Task: estimate the GGA-PBEsol result for GaCoFeSi (F4̄3m).
Answer: volume 10.8 Å³/atom

Task: estimate the EAM (force field) result for TiNi2Al (Fm-3m).
Answer: volume 13.9 Å³/atom

Q: What does PET-MAD-S 1.6+D3(BJ) (machine-learned potential) give for Ag₂MgSiTeS₃ (Cm)?
A: The volume is 23.1 Å³/atom.

Task: estimate the GGA-PBEsol result for YbIn3 (Pm-3m).
Answer: volume 23.7 Å³/atom
Experimentally, YbIn3 (Pm-3m) has a volume of 24.51 Å³/atom (diffraction).